| crystal | symmetry | system | method | result | lab value |
|---|---|---|---|---|---|
| Ni2MnSb | Pm-3m | -2.4% biaxial strain in the (001) plane | DFT (PBEsol) | average volume per atom 13.7 Å^3/atom | unstrained Ni2MnSb (Fm-3m): volume 13.50 Å³/atom (diffraction) |
| Ag1 Al1 O4 Sn1 | I-4 | - | MACE-MPA-0 (machine-learned potential) | E$_f$ -1.76 eV per atom | - |